- LaRh2P2 in I4/mmm: WC near-Fermi-level density of states (DOS, window half-width ≈ 0.2 eV) 0.756 states/eV per atom
- TiNb in Fd-3m: DFT (r2SCAN) near-Fermi-level density of states (DOS, window half-width ≈ 0.2 eV) 1.893 states/eV per atom, average Fermi velocity 3.332 10⁵ m/s
- RhV in Cmmm: DFT (PBEsol) near-Fermi-level density of states (DOS, window half-width ≈ 0.2 eV) 0.830 states/eV per atom, average Fermi velocity 2.698 10⁵ m/s, isotropic shear modulus μ (Hill approximation) 95.35 GPa, polycrystalline Young's modulus (Hill) 254.5 GPa, Hill-averaged Poisson ratio 0.335, longitudinal acoustic velocity (polycrystalline average) 6.287 km/s
- Cd2Au2YMg in P-3m1, (0001) plane strained biaxially by +1.5%: DFT (PBEsol) near-Fermi-level density of states (DOS, window half-width ≈ 0.2 eV) 0.499 states/eV per atom, strain energy per atom 6.062 meV/atom, average in-plane normal stress (+ tensile, − compressive) 2.927 GPa
- Pt3B2 in R-3c: M11-L near-Fermi-level density of states (DOS, window half-width ≈ 0.2 eV) 0.132 states/eV per atom
- Zr4AlC2As in P-6m2, on the lattice of Zr4SnC2As: DFT (r2SCAN) near-Fermi-level density of states (DOS, window half-width ≈ 0.2 eV) 0.436 states/eV per atom
- Sc4Sb3Se in Pm-3m: optB86b-vdW near-Fermi-level density of states (DOS, window half-width ≈ 0.2 eV) 0.313 states/eV per atom
- MoTiNbS6 in P3m1: r2SCAN+D3(BJ) near-Fermi-level density of states (DOS, window half-width ≈ 0.2 eV) 0.436 states/eV per atom
- InPd2Ti in P4/mmm: vdW-DF-cx near-Fermi-level density of states (DOS, window half-width ≈ 0.2 eV) 0.567 states/eV per atom, average Fermi velocity 3.498 10⁵ m/s
- CsCl-type AlFe: DFT (PBEsol) near-Fermi-level density of states (DOS, window half-width ≈ 0.2 eV) 1.099 states/eV per atom, average Fermi velocity 3.122 10⁵ m/s, spin polarization ratio near the Fermi energy -72.91 %, maximum local spin moment 0.757 μ_B; vs experiment: ordered moment 0 μB (for Fe)
- Zn2MnBa2As2O2 in I4/mmm, (001) plane strained biaxially by +1%: r2SCAN+rVV10 near-Fermi-level density of states (DOS, window half-width ≈ 0.2 eV) 0.053 states/eV per atom, spin polarization ratio near the Fermi energy 45.07 %, maximum local spin moment 4.190 μ_B, strain energy per atom 1.983 meV/atom, average in-plane normal stress (+ tensile, − compressive) 1.654 GPa
- Zn6Ir in Fm-3m: DFT (r2SCAN) near-Fermi-level density of states (DOS, window half-width ≈ 0.2 eV) 0.294 states/eV per atom
- Zr3Ti3Ge2P in P-62m: HISS near-Fermi-level density of states (DOS, window half-width ≈ 0.2 eV) 0.172 states/eV per atom
- AuTaTi2 in Ama2, keeping the Ti2VAu lattice: hybrid DFT (HSE06) (remark: doubtful: the average over energy may be far from the value at the Fermi level itself, and can even change the other way) near-Fermi-level density of states (DOS, window half-width ≈ 0.2 eV) 0.495 states/eV per atom
- MoTi2Si2 in C2/m, keeping the Ti2MoAl2 lattice: DFT (PBEsol) near-Fermi-level density of states (DOS, window half-width ≈ 0.2 eV) 0.997 states/eV per atom, polarization-averaged intraband plasma energy 3.728 eV, orientation-averaged ρλ product 11.44 10⁻¹⁶ Ω m²
- AlGa3P2Sb2 in P3m1, keeping the Ga3AlAs2Sb2 lattice: DFT (PBEsol) near-Fermi-level density of states (DOS, window half-width ≈ 0.2 eV) 0.054 states/eV per atom
- CuSr2O3 in Immm, (010) plane strained biaxially by +1%: hybrid DFT (HSE06) near-Fermi-level density of states (DOS, window half-width ≈ 0.2 eV) 0.090 states/eV per atom, strain energy per atom 1.716 meV/atom, average in-plane normal stress (+ tensile, − compressive) 1.858 GPa
- CuNiTi in I4mm: WC near-Fermi-level density of states (DOS, window half-width ≈ 0.2 eV) 0.476 states/eV per atom, average Fermi velocity 3.520 10⁵ m/s
- CuCo3Ta2 in R-3m: DFT (PBEsol) near-Fermi-level density of states (DOS, window half-width ≈ 0.2 eV) 1.048 states/eV per atom, isotropic shear modulus μ (Hill approximation) 122.1 GPa, polycrystalline Young's modulus (Hill) 316.4 GPa, elastic stiffness constant C11 440.9 GPa, elastic stiffness constant C12 163.7 GPa, elastic stiffness constant C13 165.2 GPa
- NiAu2 in I4/mmm: DFT (PBEsol) (remark: doubtful: the average over energy may be far from the value at the Fermi level itself, and can even change the other way) near-Fermi-level density of states (DOS, window half-width ≈ 0.2 eV) 0.903 states/eV per atom, average Fermi velocity 3.455 10⁵ m/s
- TaFeIr2 in I-4m2: DFT (r2SCAN) (remark: not the ground state) near-Fermi-level density of states (DOS, window half-width ≈ 0.2 eV) 0.591 states/eV per atom, average Fermi velocity 3.306 10⁵ m/s, spin polarization ratio near the Fermi energy -26.01 %, maximum local spin moment 3.028 μ_B
- BiZn4CsAs2 in P4/mmm, -2% [001] uniaxial strain: revTPSS near-Fermi-level density of states (DOS, window half-width ≈ 0.2 eV) 0.109 states/eV per atom
- ZnAg2Ni2 in I4/mmm: DFT (r2SCAN) near-Fermi-level density of states (DOS, window half-width ≈ 0.2 eV) 0.378 states/eV per atom
- Hf2SSeTe2 in P3m1: LDA (VWN) near-Fermi-level density of states (DOS, window half-width ≈ 0.2 eV) 0.222 states/eV per atom
- CrHf4 in I4/m, keeping the Hf4W lattice: DFT (LDA) near-Fermi-level density of states (DOS, window half-width ≈ 0.2 eV) 1.280 states/eV per atom
- RhMoZr2 in Fm-3m: DFT (r2SCAN) near-Fermi-level density of states (DOS, window half-width ≈ 0.2 eV) 0.756 states/eV per atom, average Fermi velocity 4.271 10⁵ m/s, polarization-averaged intraband plasma energy 5.339 eV, orientation-averaged ρλ product 10.12 10⁻¹⁶ Ω m²
- ZnCu2Ti3 in P4/mmm: DFT (r2SCAN) near-Fermi-level density of states (DOS, window half-width ≈ 0.2 eV) 0.624 states/eV per atom, spin polarization ratio near the Fermi energy -7.67 %, maximum local spin moment 0.711 μ_B
- ZnNbSc2 in P4/mmm: MS1 near-Fermi-level density of states (DOS, window half-width ≈ 0.2 eV) 0.836 states/eV per atom, average Fermi velocity 3.104 10⁵ m/s
- AlTaTi in P63/mmc: WC near-Fermi-level density of states (DOS, window half-width ≈ 0.2 eV) 0.417 states/eV per atom
- Ti2Zr2GeSi in P4mm, (001) plane strained biaxially by +1%: LAK near-Fermi-level density of states (DOS, window half-width ≈ 0.2 eV) 0.819 states/eV per atom, strain energy per atom 2.951 meV/atom, average in-plane normal stress (+ tensile, − compressive) 2.636 GPa
- Nb6SbAl in Pm-3, keeping the Nb6WAl lattice: hybrid DFT (HSE06) near-Fermi-level density of states (DOS, window half-width ≈ 0.2 eV) 1.038 states/eV per atom
- Ti3SiC in Pm-3m, on the lattice of Ti3GaC: rSCAN near-Fermi-level density of states (DOS, window half-width ≈ 0.2 eV) 0.993 states/eV per atom